Simulation summary

According to GLLB-SC, Ga3AlO6 (Cm) (+2% uniaxial strain parallel to [010]) (remark: doubtful) has a m_h* (harmonic average over directions) of 1.095 m_0.
At the PBE+D3(BJ) level, VPtS2Se2 (C2/m) (+2% uniaxial strain parallel to [001]) shows a magnetic moment per atom of 0.20 μ_B/atom.
At the hybrid DFT (HSE06) level, GeSi3O8 (C2) shows a calculated min. direct gap of 6.542 eV.
According to PET-OMAD-S+D3(BJ) (machine-learned potential), alpha-MgCl2 (R-3m) has a volume of 21.0 Å³ per atom. Measurements on it find a volume of 21.88 Å³/atom (diffraction).
According to Buckingham (force field), rutile TiO2 (P42/mnm) (+0.75% biaxial strain in the (001) plane) has a lowest ω_opt(Γ) (< 0 if imaginary) of 155.9 cm^-1.
At the DFT (PBE) level, Ga2NAs (R3m) (strained +1.5% in shear between [11-20] and [0001]) shows an electronic density of states near the Fermi level (within about 0.2 eV) of 0.143 states/eV per atom, an E(ε) − E(0) of 0.507 meV/atom and a shear stress τ of 0.623 GPa.
At the DFT (PBEsol) level, CsO (P-62m) shows an ε(0) of 12.2.
At the DFT (PBEsol) level, Mo (Fm-3m) (remark: doubtful: it includes the strain energy of another functional's geometry) shows a ΔE vs. BCC of 441.9 meV/atom.
According to GFN1-xTB (tight binding), Rh (Fm-3m) (at 2.5 GPa) has a volume of 14.0 Å³ per atom. In the lab, Rh (Fm-3m) at ambient pressure shows a volume of 13.75 Å³/atom (diffraction).
At the DFT (PBEsol) level, In5Sc3N8 (P-4) shows a configurational energy (Cmm2 ordering taken as zero) of 2.509 meV/atom.
At the DFT (PBEsol) level, LaLuAl2O6 (R32) (under biaxial strain of +2.4% in the (0001) plane, other dimensions fixed) (remark: doubtful) shows an E(ε) − E(0) of 17.95 meV/atom.
According to DFT (PBEsol), MgRe4O8 (R-3m) has a mass per unit volume of 10.37 g/cm3, a mean nearest-neighbor separation of 2.070 Å, an a of 5.421 Å, a unit-cell edge length c of 16.93 Å and an average distance from the Re site to its 6 nearest neighbors of 2.075 Å.
According to rVV10, GeBi2Te4 (R-3m) (at 4 gigapascals) has an a of 4.320 Å, a unit-cell edge length c of 40.44 Å, a mass per unit volume of 7.631 g/cm3, a mean nearest-neighbor separation of 3.031 Å, a minimum first-shell distance around Ge of 2.988 Å and a longest Ge bond length in the first coordination shell of 2.988 Å. Experiment gives GeBi2Te4 (hexagonal, R-3m) at ambient pressure a density of 7.54 g/cm³. Experiment gives GeBi2Te4 (trigonal, R-3m) at ambient pressure a = 4.318, c = 41.259 Å (XRD).
At the DFT (LDA) level, simple cubic Si shows a volume of 15.6 Å³ per atom. Measurements on Si (Fd-3m) find a volume of 20.02 Å³/atom (300 K, diffraction).
At the DFT (LDA) level, zinc-blende GaN (F-43m) shows a calculated min. direct gap of 1.950 eV. Experiment gives it a band gap of 3.3 eV (zincblende, low temperature).
At the DFT (PBEsol) level, FeCoNi (I4mm) shows an a of 2.840 Å, a unit-cell edge length c of 8.070 Å, a mass per unit volume of 8.853 g/cm3 and a mean nearest-neighbor separation of 2.389 Å.